Relaxed structures from a DFT study of Pt on Nb's site in LiNbO3 (R3c)

They can include metastable forms and reference structures, such as a clean host or a free molecule. Learned potentials proposed many of the starting structures, and made any amorphous part.

A periodic cell (Li16Nb15O48Pt, charge -1), relaxed in DD-RSH-CAM with forces of up to 0.19 eV/Å left:
80
Lattice="-5.1376 -8.8986 0 -10.2753 0 0 -5.1376 -2.9662 -9.2559" pbc="T T T"
Nb -17.959 -10.376 -8.556
Nb -12.857 -10.365 -8.557
Nb -15.412 -5.948 -8.554
Nb -10.273 -5.93 -8.529
O -14.477 -10.611 -7.673
O -17.359 -8.859 -7.668
O -12.236 -8.864 -7.675
O -14.404 -7.235 -7.668
O -9.277 -7.229 -7.654
O -11.9 -6.154 -7.658
O -6.759 -6.17 -7.682
O -9.653 -4.42 -7.654
O -11.834 -2.769 -7.675
O -9.306 -10.613 -7.629
O -14.815 -4.441 -7.612
O -6.712 -2.752 -7.625
Li -15.411 -8.902 -6.967
Li -10.292 -8.952 -6.923
Li -7.645 -4.452 -6.932
Li -12.866 -4.425 -6.922
Pt -5.141 -2.96 -6.39
Nb -12.847 -7.411 -6.222
Nb -7.708 -7.419 -6.223
Nb -10.269 -2.964 -6.222
O -16.034 -10.342 -5.354
O -13.855 -8.715 -5.353
O -11.232 -7.642 -5.355
O -8.315 -5.901 -5.365
O -11.281 -4.253 -5.363
O -10.874 -10.316 -5.3
O -8.692 -8.707 -5.339
O -16.356 -7.638 -5.346
O -13.47 -5.915 -5.342
O -6.176 -4.251 -5.293
O -13.782 -3.218 -5.29
O -8.669 -3.171 -5.329
Li -12.808 -10.396 -4.685
Li -5.141 -5.889 -4.679
Li -2.603 -1.502 -4.678
Li -10.273 -5.931 -4.623
Nb -10.308 -8.982 -3.955
Nb -12.898 -4.373 -3.958
Nb -7.614 -4.433 -3.958
Nb -15.412 -8.896 -3.91
O -9.694 -7.406 -3.05
O -9.295 -4.704 -3.053
O -11.921 -9.136 -3.021
O -6.758 -9.122 -3.03
O -14.79 -7.39 -3.025
O -6.686 -5.755 -3.02
O -11.84 -5.7 -3.047
O -4.19 -4.689 -3.003
O -12.221 -2.912 -3.019
O -7.098 -2.931 -2.994
O -9.28 -1.294 -3.025
O -4.128 -1.291 -3
Li -12.819 -7.38 -2.358
Li -7.747 -7.414 -2.36
Li -10.253 -3.003 -2.362
Li -5.135 -2.969 -2.339
Nb -10.279 -5.928 -1.688
Nb -5.149 -5.932 -1.599
Nb -7.704 -1.47 -1.599
Nb -2.562 -1.488 -1.597
O -13.47 -8.863 -0.707
O -8.312 -8.876 -0.704
O -11.308 -7.204 -0.741
O -6.148 -7.231 -0.713
O -13.812 -6.163 -0.696
O -8.67 -6.189 -0.728
O -10.862 -4.412 -0.734
O -5.759 -4.416 -0.713
O -8.717 -2.758 -0.704
O -3.576 -2.778 -0.714
O -11.222 -1.701 -0.702
O -6.091 -1.704 -0.704
Li -15.413 -8.889 -0.02
Li -10.276 -8.872 -0.038
Li -12.822 -4.457 -0.036
Li -7.724 -4.457 -0.039

A periodic cell (Li16Nb15O48Pt, charge -2, net moment 1 μB), relaxed in DD-RSH-CAM with forces of up to 0.16 eV/Å left:
80
Lattice="-5.1376 -8.8986 0 -10.2753 0 0 -5.1376 -2.9662 -9.2559" pbc="T T T"
Li -20.503 -11.815 -9.217
Nb -17.923 -10.334 -8.573
Nb -12.851 -10.366 -8.535
Nb -15.41 -5.936 -8.533
Nb -10.27 -5.93 -8.514
O -9.287 -10.441 -7.817
O -14.477 -10.601 -7.658
O -12.239 -8.851 -7.661
O -17.306 -8.821 -7.673
O -14.403 -7.232 -7.652
O -6.757 -6.155 -7.657
O -11.822 -2.763 -7.654
O -9.271 -7.231 -7.648
O -11.892 -6.149 -7.637
O -14.786 -4.432 -7.627
O -9.643 -4.421 -7.638
O -6.718 -2.742 -7.612
Li -15.407 -8.892 -6.955
Li -10.29 -8.975 -6.929
Li -12.875 -4.37 -6.911
Li -7.625 -4.437 -6.876
Pt -5.121 -2.957 -6.376
Nb -12.849 -7.405 -6.208
Nb -7.719 -7.426 -6.209
Nb -10.277 -2.968 -6.214
O -16.034 -10.344 -5.334
O -10.877 -10.302 -5.282
O -13.852 -8.717 -5.338
O -8.685 -8.741 -5.343
O -16.365 -7.646 -5.321
O -11.237 -7.631 -5.337
O -8.393 -5.961 -5.331
O -13.486 -5.92 -5.325
O -6.29 -4.455 -5.25
O -11.281 -4.258 -5.348
O -13.743 -3.212 -5.28
O -8.676 -3.179 -5.316
Li -5.153 -5.927 -4.653
Li -12.873 -1.511 -4.683
Li -7.656 -1.516 -4.687
Li -10.295 -5.931 -4.584
Nb -10.305 -8.999 -3.953
Nb -15.413 -8.903 -3.902
Nb -7.593 -4.461 -3.945
Nb -12.917 -4.366 -3.949
O -11.857 -5.708 -3.053
O -11.919 -9.138 -3.009
O -6.757 -9.123 -3.011
O -14.798 -7.392 -3.022
O -9.684 -7.411 -3.048
O -9.356 -4.721 -3.05
O -4.224 -4.673 -3.013
O -12.217 -2.918 -2.987
O -7.092 -2.936 -2.987
O -9.286 -1.301 -3.01
O -4.125 -1.298 -2.981
O -6.722 -5.782 -2.93
Li -10.251 -3.025 -2.353
Li -12.798 -7.364 -2.346
Li -7.761 -7.417 -2.332
Li -5.142 -2.965 -2.322
Nb -10.26 -5.904 -1.704
Nb -5.141 -5.93 -1.58
Nb -7.7 -1.477 -1.592
Nb -2.555 -1.485 -1.58
O -11.296 -7.215 -0.778
O -13.757 -6.12 -0.769
O -13.449 -8.869 -0.715
O -8.316 -8.865 -0.695
O -6.125 -7.23 -0.681
O -8.663 -6.183 -0.717
O -10.863 -4.397 -0.722
O -5.748 -4.412 -0.69
O -8.712 -2.769 -0.693
O -3.568 -2.772 -0.695
O -11.22 -1.687 -0.681
O -6.081 -1.711 -0.694
Li -10.281 -8.86 -0.041
Li -7.723 -4.466 -0.025
Li -12.801 -4.444 -0.033

A periodic cell (Li16Nb15O48Pt, charge -3, net moment 2 μB), relaxed in DD-RSH-CAM with forces of up to 0.10 eV/Å left:
80
Lattice="-5.1376 -8.8986 0 -10.2753 0 0 -5.1376 -2.9662 -9.2559" pbc="T T T"
Li -5.165 -2.966 -9.175
Nb -12.893 -10.351 -8.572
Nb -17.955 -10.345 -8.572
Nb -15.406 -5.971 -8.571
Nb -10.278 -5.923 -8.527
O -9.296 -10.458 -7.775
O -14.703 -4.505 -7.784
O -6.837 -2.802 -7.792
O -14.517 -10.579 -7.678
O -12.236 -8.85 -7.66
O -17.326 -8.825 -7.677
O -14.409 -7.269 -7.669
O -9.289 -7.226 -7.652
O -6.768 -6.162 -7.665
O -11.903 -6.139 -7.657
O -9.647 -4.413 -7.656
O -11.83 -2.763 -7.66
Li -15.42 -8.898 -6.971
Li -10.317 -8.975 -6.913
Li -12.911 -4.356 -6.918
Li -7.608 -4.431 -6.925
Pt -5.142 -2.957 -6.371
Nb -12.845 -7.393 -6.221
Nb -7.723 -7.41 -6.224
Nb -10.27 -2.969 -6.223
O -16.028 -10.34 -5.338
O -10.985 -10.14 -5.258
O -13.856 -8.701 -5.337
O -8.69 -8.722 -5.349
O -16.367 -7.638 -5.331
O -11.241 -7.56 -5.341
O -13.498 -5.905 -5.346
O -8.379 -5.938 -5.348
O -6.276 -4.424 -5.262
O -11.211 -4.279 -5.346
O -13.569 -3.209 -5.264
O -8.651 -3.147 -5.345
Li -17.993 -10.389 -4.677
Li -12.825 -10.373 -4.681
Li -5.155 -5.895 -4.66
Li -10.275 -5.927 -4.579
Nb -10.332 -8.992 -3.962
Nb -7.596 -4.433 -3.963
Nb -12.905 -4.342 -3.961
Nb -15.415 -8.889 -3.914
O -9.667 -7.362 -3.069
O -11.822 -5.731 -3.067
O -9.334 -4.683 -3.072
O -11.917 -9.086 -2.954
O -6.761 -9.116 -3.036
O -14.793 -7.381 -3.031
O -6.714 -5.759 -2.959
O -4.219 -4.66 -3.026
O -12.197 -2.927 -2.955
O -7.07 -2.905 -3.018
O -9.28 -1.285 -3.027
O -4.135 -1.317 -3.022
Li -12.802 -7.353 -2.347
Li -7.786 -7.394 -2.341
Li -10.252 -3.032 -2.349
Li -5.141 -2.96 -2.341
Nb -10.281 -5.927 -1.752
Nb -5.148 -5.924 -1.598
Nb -7.709 -1.469 -1.599
Nb -2.572 -1.477 -1.597
O -8.371 -8.85 -0.772
O -11.297 -7.202 -0.767
O -8.657 -6.17 -0.766
O -13.769 -6.118 -0.765
O -10.867 -4.399 -0.768
O -8.7 -2.803 -0.764
O -13.469 -8.873 -0.706
O -6.127 -7.218 -0.714
O -5.756 -4.406 -0.702
O -3.582 -2.769 -0.702
O -11.243 -1.682 -0.705
O -6.091 -1.704 -0.696
Li -7.734 -4.478 -0.061
Li -10.303 -8.845 -0.045
Li -12.794 -4.447 -0.047

A periodic cell (Li16Nb15O48Pt, charge -4, net moment 3 μB), relaxed in DD-RSH-CAM with forces of up to 0.12 eV/Å left:
80
Lattice="-5.1376 -8.8986 0 -10.2753 0 0 -5.1376 -2.9662 -9.2559" pbc="T T T"
Li -5.136 -2.971 -9.151
Nb -12.866 -10.407 -8.614
Nb -17.939 -10.349 -8.564
Nb -15.408 -5.989 -8.569
Nb -10.25 -5.982 -8.601
O -9.288 -10.472 -7.779
O -14.688 -4.522 -7.79
O -6.831 -2.836 -7.774
O -14.512 -10.592 -7.665
O -17.31 -8.842 -7.67
O -14.421 -7.28 -7.667
O -9.262 -7.248 -7.661
O -6.763 -6.165 -7.666
O -11.848 -2.778 -7.655
O -12.269 -8.878 -7.62
O -11.907 -6.157 -7.648
O -9.689 -4.427 -7.617
Li -15.389 -8.925 -6.983
Li -10.33 -9.028 -6.916
Li -7.613 -4.454 -6.917
Li -12.894 -4.391 -6.942
Pt -5.141 -2.977 -6.362
Nb -12.782 -7.391 -6.287
Nb -10.224 -3.006 -6.276
Nb -7.733 -7.422 -6.224
O -8.389 -5.951 -5.351
O -16.016 -10.348 -5.341
O -10.993 -10.142 -5.258
O -8.686 -8.741 -5.349
O -13.864 -8.65 -5.294
O -16.378 -7.635 -5.332
O -11.219 -7.566 -5.338
O -13.482 -5.886 -5.345
O -6.27 -4.469 -5.254
O -11.213 -4.245 -5.298
O -8.627 -3.164 -5.345
O -13.584 -3.189 -5.247
Li -12.823 -10.365 -4.701
Li -15.412 -5.936 -4.695
Li -12.826 -1.514 -4.683
Li -10.273 -5.915 -4.565
Nb -10.335 -9 -3.953
Nb -15.382 -8.943 -3.988
Nb -12.906 -4.395 -4.02
Nb -7.588 -4.441 -3.95
O -9.661 -7.371 -3.062
O -11.816 -5.752 -3.052
O -9.336 -4.698 -3.071
O -11.92 -9.088 -2.952
O -6.763 -9.138 -3.031
O -14.843 -7.406 -2.987
O -4.227 -4.673 -3.01
O -7.047 -2.919 -3.02
O -9.258 -1.31 -3.037
O -4.15 -1.322 -3.019
O -6.741 -5.772 -2.939
O -12.234 -2.954 -2.924
Li -10.269 -3.066 -2.355
Li -12.81 -7.365 -2.345
Li -7.775 -7.427 -2.34
Li -5.108 -2.982 -2.335
Nb -5.104 -5.954 -1.654
Nb -10.281 -5.943 -1.744
Nb -2.507 -1.48 -1.659
Nb -7.718 -1.48 -1.597
O -8.356 -8.842 -0.768
O -11.289 -7.227 -0.759
O -8.671 -6.166 -0.758
O -13.747 -6.139 -0.766
O -10.875 -4.41 -0.767
O -8.694 -2.828 -0.77
O -13.481 -8.892 -0.703
O -6.136 -7.18 -0.651
O -5.742 -4.407 -0.691
O -3.587 -2.719 -0.667
O -11.214 -1.69 -0.707
O -6.101 -1.703 -0.698
Li -10.269 -8.875 -0.057
Li -7.702 -4.514 -0.062
Li -12.796 -4.438 -0.073

A periodic cell (Li16Nb15O48Pt, charge -5), relaxed in DD-RSH-CAM with forces of up to 0.14 eV/Å left:
80
Lattice="-5.1376 -8.8986 0 -10.2753 0 0 -5.1376 -2.9662 -9.2559" pbc="T T T"
Li -15.377 -3.114 -9.131
Nb -12.794 -10.449 -8.629
Nb -15.384 -6.082 -8.626
Nb -10.244 -6.004 -8.64
Nb -17.989 -10.382 -8.537
O -14.514 -4.674 -8.034
O -14.483 -10.631 -7.655
O -14.429 -7.361 -7.687
O -9.246 -7.26 -7.669
O -11.923 -6.188 -7.677
O -6.746 -6.174 -7.656
O -11.848 -2.79 -7.668
O -6.712 -2.822 -7.661
O -9.279 -10.639 -7.604
O -17.344 -8.882 -7.648
O -12.255 -8.891 -7.586
O -9.714 -4.457 -7.579
Li -15.363 -8.96 -6.985
Li -12.912 -4.456 -7.004
Li -10.329 -9.072 -6.852
Li -7.584 -4.482 -6.92
Pt -5.146 -3.024 -6.364
Nb -12.739 -7.399 -6.302
Nb -10.192 -2.988 -6.326
Nb -7.735 -7.405 -6.237
O -16.023 -10.32 -5.356
O -13.498 -5.869 -5.388
O -8.336 -5.903 -5.367
O -8.715 -8.706 -5.347
O -13.867 -8.612 -5.271
O -16.386 -7.614 -5.33
O -11.197 -7.407 -5.302
O -6.193 -4.348 -5.264
O -11.274 -4.173 -5.27
O -8.627 -3.17 -5.335
O -11.175 -9.89 -5.201
O -13.788 -3.215 -5.23
Li -12.898 -10.328 -4.679
Li -15.383 -5.902 -4.74
Li -2.618 -1.521 -4.692
Li -10.248 -5.841 -4.562
Nb -12.877 -4.422 -4.083
Nb -15.39 -8.947 -4.029
Nb -7.591 -4.399 -3.95
Nb -10.388 -8.935 -3.93
O -9.301 -4.662 -3.095
O -9.236 -1.297 -3.064
O -6.783 -9.128 -3.028
O -14.872 -7.416 -2.951
O -9.628 -7.293 -3.035
O -11.837 -5.743 -3.031
O -6.739 -5.749 -2.965
O -4.205 -4.716 -2.979
O -12.283 -2.931 -2.962
O -7.014 -2.881 -3.047
O -4.183 -1.286 -3.022
O -11.913 -9.009 -2.839
Li -10.276 -3.068 -2.383
Li -5.069 -2.985 -2.366
Li -12.837 -7.357 -2.311
Li -7.746 -7.418 -2.335
Nb -10.272 -5.987 -1.718
Nb -5.081 -5.951 -1.702
Nb -2.496 -1.479 -1.713
Nb -7.73 -1.486 -1.593
O -8.674 -2.913 -0.899
O -10.908 -4.418 -0.817
O -13.512 -8.9 -0.678
O -8.326 -8.836 -0.714
O -11.28 -7.224 -0.71
O -13.77 -6.191 -0.697
O -8.677 -6.153 -0.718
O -5.744 -4.404 -0.699
O -3.617 -2.699 -0.668
O -11.221 -1.721 -0.739
O -6.128 -1.695 -0.673
O -6.154 -7.164 -0.623
Li -7.662 -4.533 -0.051
Li -12.821 -4.435 -0.083
Li -10.241 -8.883 -0.042

A periodic cell (Li16Nb15O48Pt, charge +3, net moment 2 μB), relaxed in HSE06:
80
Lattice="-5.1376 -8.8986 0 -10.2753 0 0 -5.1376 -2.9662 -9.2559" pbc="T T T"
Li -12.802 -7.357 -9.249
Li -10.232 -3.007 -9.235
Nb -15.503 -6.127 -8.705
Nb -10.265 -5.921 -8.577
Nb -17.981 -10.37 -8.524
Nb -12.825 -10.39 -8.529
O -14.466 -10.638 -7.658
O -17.365 -8.84 -7.663
O -14.397 -7.204 -7.671
O -9.21 -7.19 -7.685
O -11.882 -6.228 -7.675
O -9.705 -4.39 -7.67
O -6.671 -2.878 -7.656
O -9.404 -10.543 -7.627
O -12.187 -8.928 -7.61
O -6.712 -6.058 -7.604
O -11.914 -2.777 -7.608
O -14.622 -4.382 -7.501
Li -10.21 -8.763 -7.072
Li -7.822 -4.456 -7.072
Li -12.623 -4.577 -6.974
Li -15.414 -8.911 -6.898
Pt -5.12 -2.962 -6.432
Nb -12.852 -7.422 -6.224
Nb -7.691 -7.394 -6.22
Nb -10.274 -2.934 -6.223
O -16.037 -10.322 -5.355
O -13.868 -8.715 -5.362
O -8.747 -8.673 -5.356
O -13.438 -5.862 -5.375
O -11.349 -4.251 -5.361
O -11.032 -10.483 -5.345
O -11.206 -7.696 -5.338
O -16.347 -7.635 -5.345
O -8.291 -5.836 -5.344
O -5.957 -4.289 -5.317
O -8.658 -3.216 -5.336
O -13.832 -2.976 -5.307
Li -10.284 -5.908 -4.791
Li -7.682 -10.252 -4.601
Li -15.333 -5.994 -4.587
Li -7.823 -1.524 -4.568
Nb -15.409 -8.885 -3.917
Nb -10.252 -8.837 -3.882
Nb -12.784 -4.511 -3.863
Nb -7.801 -4.454 -3.857
O -4.215 -4.668 -3.094
O -7.085 -2.911 -3.072
O -4.135 -1.323 -3.102
O -11.878 -9.107 -3.03
O -6.772 -9.144 -3.044
O -14.798 -7.36 -3.04
O -9.59 -7.363 -2.965
O -11.844 -5.815 -2.989
O -6.727 -5.736 -3.04
O -9.39 -4.645 -2.959
O -12.202 -2.959 -3.024
O -9.25 -1.29 -3.043
Li -5.143 -2.968 -2.352
Li -10.284 -2.886 -2.406
Li -12.909 -7.441 -2.3
Li -7.609 -7.448 -2.308
Nb -10.247 -6.036 -1.582
Nb -5.157 -5.904 -1.621
Nb -7.704 -1.471 -1.591
Nb -2.567 -1.495 -1.611
O -6.191 -7.218 -0.752
O -13.495 -8.859 -0.703
O -8.315 -8.88 -0.715
O -11.278 -7.265 -0.671
O -13.82 -6.175 -0.708
O -10.988 -4.459 -0.67
O -5.771 -4.391 -0.74
O -8.733 -2.765 -0.694
O -3.583 -2.797 -0.745
O -11.196 -1.702 -0.714
O -6.079 -1.692 -0.718
O -8.668 -6.137 -0.636
Li -15.464 -8.829 -0.319
Li -2.706 -4.504 -0.021

A periodic cell (Li16Nb15O48Pt, charge +3, net moment 2 μB), relaxed in DD-RSH-CAM with forces of up to 0.15 eV/Å left:
80
Lattice="-5.1376 -8.8986 0 -10.2753 0 0 -5.1376 -2.9662 -9.2559" pbc="T T T"
Li -10.231 -3.015 -9.246
Nb -15.498 -6.144 -8.716
Nb -10.265 -5.924 -8.579
Nb -17.984 -10.368 -8.524
Nb -12.827 -10.394 -8.524
O -14.456 -10.656 -7.656
O -9.398 -10.544 -7.653
O -17.388 -8.843 -7.659
O -14.395 -7.191 -7.674
O -9.203 -7.167 -7.682
O -11.868 -6.246 -7.676
O -9.727 -4.395 -7.669
O -6.67 -2.863 -7.67
O -12.206 -8.933 -7.604
O -6.691 -6.076 -7.611
O -11.916 -2.759 -7.601
O -14.61 -4.395 -7.516
Li -10.209 -8.759 -7.082
Li -7.828 -4.455 -7.085
Li -12.601 -4.587 -6.977
Li -15.416 -8.913 -6.905
Pt -5.116 -2.948 -6.455
Nb -12.85 -7.424 -6.226
Nb -7.688 -7.391 -6.224
Nb -10.277 -2.935 -6.224
O -13.873 -8.691 -5.356
O -13.41 -5.866 -5.372
O -11.35 -4.234 -5.354
O -11.039 -10.466 -5.336
O -16.013 -10.326 -5.35
O -8.754 -8.646 -5.349
O -11.221 -7.708 -5.331
O -16.362 -7.649 -5.342
O -8.271 -5.836 -5.345
O -5.963 -4.275 -5.309
O -8.675 -3.236 -5.334
O -13.827 -2.976 -5.301
Li -10.284 -5.907 -4.792
Li -7.675 -10.241 -4.6
Li -15.325 -5.999 -4.589
Li -7.839 -1.518 -4.566
Nb -15.41 -8.886 -3.916
Nb -10.254 -8.827 -3.874
Nb -12.774 -4.522 -3.854
Nb -7.815 -4.458 -3.847
O -4.195 -4.682 -3.093
O -7.108 -2.92 -3.067
O -4.137 -1.299 -3.103
O -6.76 -9.155 -3.039
O -11.867 -9.12 -3.024
O -14.819 -7.365 -3.037
O -9.604 -7.364 -2.955
O -11.835 -5.804 -2.974
O -6.724 -5.713 -3.035
O -9.386 -4.664 -2.952
O -12.225 -2.965 -3.022
O -9.247 -1.269 -3.041
Li -5.142 -2.969 -2.361
Li -10.288 -2.883 -2.408
Li -12.915 -7.448 -2.309
Li -7.609 -7.446 -2.32
Nb -10.244 -6.048 -1.574
Nb -5.156 -5.907 -1.618
Nb -7.707 -1.472 -1.59
Nb -2.563 -1.495 -1.607
O -6.198 -7.198 -0.751
O -13.475 -8.866 -0.703
O -8.3 -8.885 -0.717
O -11.281 -7.251 -0.664
O -13.831 -6.183 -0.712
O -10.97 -4.467 -0.668
O -5.746 -4.393 -0.739
O -8.743 -2.753 -0.694
O -3.588 -2.773 -0.74
O -11.206 -1.722 -0.716
O -6.097 -1.708 -0.715
O -8.684 -6.153 -0.63
Li -15.466 -8.822 -0.316
Li -2.707 -4.498 -0.03
Li -7.658 -4.391 -0.008

A periodic cell (Li16Nb15O48Pt, charge -3), relaxed in DD-RSH-CAM with forces of up to 0.16 eV/Å left:
80
Lattice="-5.1376 -8.8986 0 -10.2753 0 0 -5.1376 -2.9662 -9.2559" pbc="T T T"
Li -10.166 -11.743 -9.119
Nb -17.871 -10.28 -8.612
Nb -12.84 -10.377 -8.531
Nb -15.409 -5.908 -8.519
Nb -10.27 -5.931 -8.522
O -9.251 -10.254 -8.026
O -14.47 -10.599 -7.658
O -17.256 -8.786 -7.688
O -12.244 -8.836 -7.669
O -9.251 -7.224 -7.664
O -9.653 -4.41 -7.657
O -14.404 -7.22 -7.648
O -11.885 -6.151 -7.637
O -6.758 -6.129 -7.647
O -14.773 -4.418 -7.635
O -11.826 -2.748 -7.641
O -6.699 -2.705 -7.595
Li -15.409 -8.875 -6.955
Li -10.272 -9.056 -6.934
Li -12.9 -4.297 -6.886
Li -7.555 -4.395 -6.817
Pt -5.094 -2.939 -6.355
Nb -12.844 -7.404 -6.215
Nb -7.746 -7.415 -6.196
Nb -10.281 -2.981 -6.225
O -8.678 -8.777 -5.364
O -11.278 -4.257 -5.352
O -16.025 -10.35 -5.329
O -10.87 -10.287 -5.258
O -13.858 -8.713 -5.346
O -16.384 -7.659 -5.312
O -11.244 -7.632 -5.33
O -8.516 -6.033 -5.299
O -13.481 -5.917 -5.328
O -13.708 -3.207 -5.262
O -8.662 -3.205 -5.34
O -6.411 -4.721 -5.205
Li -7.623 -1.56 -4.677
Li -12.881 -1.525 -4.7
Li -15.424 -5.977 -4.642
Li -10.339 -5.943 -4.542
Nb -10.31 -9 -3.951
Nb -15.421 -8.913 -3.913
Nb -7.616 -4.508 -3.917
Nb -12.935 -4.366 -3.947
O -11.861 -5.719 -3.076
O -11.921 -9.138 -3.008
O -6.759 -9.134 -3.012
O -14.82 -7.383 -3.047
O -9.676 -7.413 -3.045
O -9.414 -4.719 -3.042
O -4.266 -4.661 -3.048
O -12.219 -2.928 -2.966
O -7.078 -2.94 -3.019
O -9.287 -1.303 -3.014
O -4.123 -1.301 -2.974
O -6.778 -5.794 -2.831
Li -7.78 -7.416 -2.292
Li -12.784 -7.336 -2.345
Li -10.267 -3.037 -2.32
Li -5.16 -2.963 -2.34
Nb -10.253 -5.887 -1.706
Nb -5.135 -5.936 -1.579
Nb -7.704 -1.485 -1.602
Nb -2.549 -1.486 -1.586
O -13.698 -6.071 -0.885
O -11.285 -7.236 -0.817
O -13.439 -8.886 -0.728
O -8.303 -8.856 -0.699
O -6.105 -7.236 -0.67
O -8.67 -6.174 -0.715
O -10.874 -4.399 -0.718
O -5.73 -4.415 -0.677
O -8.712 -2.781 -0.705
O -3.562 -2.764 -0.692
O -11.219 -1.688 -0.678
O -6.078 -1.727 -0.707
Li -10.279 -8.861 -0.038
Li -7.73 -4.478 -0.009
Li -12.785 -4.421 -0.03

A periodic cell (Li16Nb15O48Pt, charge -4, net moment 1 μB), relaxed in DD-RSH-CAM with forces of up to 0.15 eV/Å left:
80
Lattice="-5.1376 -8.8986 0 -10.2753 0 0 -5.1376 -2.9662 -9.2559" pbc="T T T"
Li -15.357 -3.127 -9.123
Nb -12.799 -10.429 -8.59
Nb -15.379 -6.086 -8.626
Nb -10.258 -5.984 -8.607
Nb -17.986 -10.387 -8.54
O -14.522 -4.666 -8.036
O -14.473 -10.619 -7.657
O -17.347 -8.878 -7.662
O -14.413 -7.361 -7.692
O -9.25 -7.243 -7.674
O -11.915 -6.18 -7.674
O -6.743 -6.18 -7.659
O -11.83 -2.783 -7.672
O -6.709 -2.815 -7.657
O -9.281 -10.641 -7.609
O -12.238 -8.893 -7.609
O -9.697 -4.446 -7.609
Li -15.369 -8.944 -6.985
Li -12.937 -4.429 -6.995
Li -7.56 -4.491 -6.907
Li -10.316 -9.088 -6.834
Pt -5.143 -3.027 -6.367
Nb -12.768 -7.391 -6.264
Nb -10.216 -2.986 -6.292
Nb -7.727 -7.409 -6.24
O -16.022 -10.336 -5.355
O -8.719 -8.705 -5.357
O -13.514 -5.886 -5.378
O -8.329 -5.906 -5.369
O -13.863 -8.634 -5.291
O -16.378 -7.63 -5.334
O -11.215 -7.405 -5.304
O -6.196 -4.346 -5.278
O -11.268 -4.197 -5.3
O -8.638 -3.168 -5.341
O -11.166 -9.889 -5.209
O -13.781 -3.231 -5.247
Li -12.886 -10.339 -4.678
Li -15.406 -5.897 -4.747
Li -2.654 -1.521 -4.69
Li -10.24 -5.853 -4.559
Nb -15.403 -8.93 -3.993
Nb -12.89 -4.403 -4.035
Nb -7.589 -4.404 -3.955
Nb -10.38 -8.942 -3.927
O -9.302 -4.667 -3.102
O -7.024 -2.88 -3.053
O -9.245 -1.288 -3.065
O -6.774 -9.118 -3.027
O -14.853 -7.409 -2.976
O -9.63 -7.293 -3.045
O -11.847 -5.736 -3.046
O -6.723 -5.746 -2.969
O -4.201 -4.698 -2.977
O -12.264 -2.928 -2.981
O -4.164 -1.293 -3.03
O -11.911 -9.019 -2.841
Li -10.253 -3.075 -2.37
Li -5.084 -2.966 -2.37
Li -12.825 -7.361 -2.309
Li -7.752 -7.399 -2.334
Nb -10.263 -5.985 -1.719
Nb -5.101 -5.947 -1.67
Nb -2.52 -1.476 -1.674
Nb -7.721 -1.487 -1.593
O -8.682 -2.909 -0.9
O -10.905 -4.413 -0.825
O -13.502 -8.899 -0.679
O -8.329 -8.85 -0.711
O -11.286 -7.219 -0.723
O -13.779 -6.19 -0.704
O -8.67 -6.165 -0.721
O -5.745 -4.416 -0.692
O -3.609 -2.722 -0.692
O -11.233 -1.718 -0.74
O -6.116 -1.708 -0.679
O -6.156 -7.179 -0.649
Li -7.678 -4.529 -0.053
Li -12.813 -4.443 -0.074
Li -10.26 -8.877 -0.036

A periodic cell (Li16Nb15O48Pt, charge +5), relaxed in r2SCAN with forces of up to 0.22 eV/Å left:
80
Lattice="-5.1376 -8.8986 0 -10.2753 0 0 -5.1376 -2.9662 -9.2559" pbc="T T T"
Nb -17.893 -10.353 -8.617
Nb -12.892 -10.332 -8.6
Nb -15.427 -5.983 -8.587
Nb -10.273 -5.931 -8.59
O -14.529 -10.609 -7.686
O -17.325 -8.818 -7.679
O -14.391 -7.273 -7.678
O -9.221 -7.243 -7.683
O -11.939 -6.203 -7.689
O -9.676 -4.368 -7.688
O -12.116 -8.933 -7.573
O -6.751 -6.028 -7.568
O -11.973 -2.829 -7.556
O -9.405 -10.604 -7.52
O -14.745 -4.349 -7.542
O -6.691 -2.842 -7.506
Li -10.231 -8.783 -6.994
Li -12.767 -4.551 -6.98
Li -7.842 -4.472 -6.975
Li -15.408 -8.895 -6.87
Pt -5.14 -2.969 -6.374
Nb -12.851 -7.424 -6.226
Nb -7.695 -7.416 -6.231
Nb -10.293 -2.952 -6.233
O -16.083 -10.316 -5.363
O -13.855 -8.775 -5.375
O -8.755 -8.792 -5.392
O -16.313 -7.613 -5.357
O -13.511 -5.839 -5.38
O -6.001 -4.273 -5.354
O -8.579 -3.189 -5.388
O -10.947 -10.486 -5.324
O -11.164 -7.631 -5.326
O -8.357 -5.852 -5.339
O -11.314 -4.32 -5.341
O -13.863 -3.089 -5.336
Li -10.275 -5.926 -4.777
Li -7.687 -10.304 -4.606
Li -15.347 -5.991 -4.597
Li -7.786 -1.507 -4.591
Nb -15.41 -8.899 -3.919
Nb -10.254 -8.812 -3.894
Nb -12.784 -4.494 -3.898
Nb -7.775 -4.473 -3.897
O -11.932 -9.076 -3.058
O -4.264 -4.631 -3.11
O -6.992 -2.894 -3.135
O -9.25 -1.352 -3.054
O -4.137 -1.383 -3.109
O -6.811 -9.114 -3.046
O -14.758 -7.346 -3.04
O -9.566 -7.346 -2.955
O -11.864 -5.833 -2.951
O -6.739 -5.809 -3.045
O -9.403 -4.608 -2.962
O -12.151 -2.925 -3.05
Li -7.646 -7.47 -2.357
Li -12.914 -7.449 -2.365
Li -5.135 -2.967 -2.379
Li -10.254 -2.883 -2.348
Nb -10.273 -5.91 -1.572
Nb -5.17 -5.913 -1.628
Nb -7.682 -1.458 -1.621
Nb -2.566 -1.515 -1.629
O -5.837 -4.38 -0.757
O -3.571 -2.862 -0.758
O -8.335 -8.86 -0.704
O -13.521 -8.829 -0.716
O -6.139 -7.287 -0.686
O -13.794 -6.149 -0.682
O -8.712 -2.795 -0.72
O -11.175 -1.666 -0.684
O -6.022 -1.658 -0.745
O -11.234 -7.311 -0.649
O -8.612 -6.07 -0.628
O -10.993 -4.407 -0.639
Li -15.407 -8.894 -0.335
Li -2.671 -4.474 -0.003
Li -7.685 -4.34 -0.002
Li -5.051 -0.076 -0.014
